Q: What does r²SCAN give for rhombohedral platinum nickel germanide (PtNi2Ge4) (R-3m, no. 166)?
A: The lowest ω_opt(Γ) (< 0 if imaginary) is 62.73 cm⁻¹.

Q: What does PET-OMAD-S (machine-learned potential) give for LaIrSn3 (I4mm)?
A: The formation enthalpy is -0.6 eV atom⁻¹.

Task: estimate the HSE result for BeHg2MgTe4 (I-4).
Answer: calculated bandgap energy 1.6 eV

Q: What does HSE give for cristobalite-type BAsO4 (I-4, no. 82) (+1.2% biaxial strain in the (110) plane)?
A: The calculated bandgap energy is 6.8 eV.

Q: What does rVV10 give for triclinic AuPSe4 (P-1, no. 2)?
A: The formation enthalpy is 0.0 eV atom⁻¹.

Q: What does PET-OMAD-S (machine-learned potential) give for rhombohedral Al2In2P3As (R3m, no. 160) (-1.5% biaxial strain in the (0001) plane)?
A: The ΔE vs. the undeformed cell is 4.821 meV per atom and the mean in-plane normal stress in the tension-positive convention is -2.222 GPa.

Q: What does r2SCAN+SOC give for trigonal V3HfSi2C2 (P3m1, no. 156)?
A: The N(E) within ~0.2 eV of EF is 0.484 states/eV per atom.

Q: What does HSE give for anti-CdI2-type Ti2O (P-3m1) (+3% shear strain between [11-20] and [1-100])?
A: The lowest ω_opt(Γ) (< 0 if imaginary) is 175.4 cm⁻¹.

Q: What does HSE12+SOC give for monoclinic Pt2RbKCs2C4 (Cm, no. 8)?
A: The Debye temperature from elastic wave velocities is 194.1 K.

Task: estimate the r²SCAN result for triclinic CdZn3Be2Se2S2Te2 (P1, no. 1).
Answer: formation enthalpy -0.7 eV atom⁻¹

Q: What does HSE give for monoclinic ordered Si1.5Ge0.5C (Cm, no. 8)?
A: The volume per atom is 14 Å3/atom.

Task: estimate the PET-MAD-S 1.6 (machine-learned potential) result for tetragonal Ag-In-Sn compound AgInSn (P4_2/mmc, no. 131) (remark: without LO-TO splitting).
Answer: highest phonon wavenumber at q = 0 (without LO–TO splitting) 145 cm⁻¹

Task: estimate the HSE result for orthorhombic ZnBaTe2O7 (Ama2, no. 40).
Answer: volume per atom 14 Å3/atom
In the lab, ZnBaTe2O7 (Ama2) shows a volume of 14.12 Å³/atom (296 K, diffraction).

Q: What does PET-OMat-S (machine-learned potential) give for cubic calcium beryllium germanide (CaBeGe) (F-43m, no. 216)?
A: The elastic stiffness constant C11 is 108.8 GPa, the elastic stiffness constant C12 is 24.38 GPa and the elastic stiffness constant C44 is -11.53 GPa.

Q: What does r2SCAN+SOC give for hexagonal strontium platinum phosphide (SrPtP) (P-6m2, no. 187)?
A: The N(E) within ~0.2 eV of EF is 0.450 states/eV per atom and the average vF is 6.141 10⁵ m/s.

Q: What does GGA-PBEsol give for Ti2WC2Si (P3m1)?
A: The bulk modulus is 226 GPa.